Compound, Space group, System, Functional, Atomic volume [Å3/atom], experiment
monoclinic ReMoTe4 (rhenium molybdenum telluride), Pm, -, rVV10, 26.9, -
cubic Zn3Sb2 (zinc antimonide), Pn-3m, -, r2SCAN, 24.8, -
hexagonal ScTe (scandium telluride), P6_3/mmc, +1.5% uniaxial strain along [11-20], PBEsol, 24.5, "unstrained ScTe (P63/mmc): volume = 24.71 Å³/atom (293 K, diffraction)"
tetragonal AuTlSe2 (gold thallium selenide), I-4m2, -0.5% biaxial strain in the (001) plane, r2SCAN, 25.8, -
Al4P3Bi, Amm2, -, r2SCAN, 23.0, -
orthorhombic Ni3Cu3Sn2 intermetallic, Pmm2, +2.4% biaxial strain in the (001) plane, LDA, 12.9, -
cubic MgO (magnesium oxide), Fm-3m, -, PBEsol, 9.4, "volume = 9.35 Å³/atom (300 K, diffraction)"
tetragonal Cu3S2 (copper sulfide), P4mm, -, r2SCAN, 15.1, -
rutile (TiO2), -, -, PBE+U, 11.0, "volume = 10.39 Å³/atom (300 K, diffraction)"
AlB2-type ErSi2, -, -, CHGNet 0.3.0 (machine-learned potential), 18.8, -
trigonal CdZnSSe, P3m1, -, Stillinger-Weber (force field), 23.8, -
InGaAl2Se6, Cm, +2.4% biaxial strain in the (001) plane, LDA, 27.5, -